First-principles data

| Compound | Symmetry | System | Functional | Remark | Result | lab value |
|---|---|---|---|---|---|---|
| SnGe3Se4 | Pm | - | SevenNet-l3i5 (machine-learned potential) | - | V/N 25.4 Å³/atom | - |
| LaYNb2O8 | P2 | -0.75% biaxial strain in the (100) plane | PBEsol | - | hole eff. mass (directional harmonic avg.) 1.857 m_0; E_strain 1.310 meV atom⁻¹; average in-plane normal stress (+ tensile, − compressive) -1.926 GPa | - |
| orthorhombic CrTiHfN₃ | Imm2 | +1% biaxial strain in the (001) plane | LDA | - | magnetic moment per atom 0.31 μB/atom | - |
| Ni | Fm-3m | - | PBE | - | V/N 10.9 Å³/atom | volume 10.94 Å³/atom (diffraction) |
| hexagonal boron monophosphide (BP) | P6₃mc | on the lattice of BAs | PBEsol | - | static relative permittivity 9.4 | unstrained BP (phase not stated): static permittivity 11 (zero frequency) |
| In2GaAlSe6 | - | sheet, +6% biaxial strain in its plane | revPBE+D3(BJ) | - | electron affinity χ 4.67 eV | - |
| monoclinic Co₂Ni₂GeSi₃ | Pm | - | PW91 | - | V/N 12.5 Å³/atom | - |
| trigonal GeSi₇C₈ | P3m1 | - | r2SCAN | - | unit-cell edge length a 3.095 Å; lattice parameter c 20.29 Å; ρ_calc 3.604 g/cc; average nearest-neighbor distance 1.891 Å | - |
| Cs2Sn2PtS4 | Fmmm | - | r2SCAN | - | D(E) averaged from about 0.2 eV below to about 0.2 eV above EF 0.583 states/eV per atom | - |
| monoclinic NbTiCN | Cm | - | MACE-MPA-0 (machine-learned potential) | - | E_form -1.08 eV/atom | - |
| cubic tetrairon mononitride (Fe₄N) | Pm-3m | - | PBE | doubtful | V/N 10.9 Å³/atom | Fe4N (P-43m): volume 10.89 Å³/atom (diffraction) |
| tetragonal Sr₈Sb₄OH₂ | I4/mmm | - | vdW-DF | - | E_form -1.41 eV/atom | - |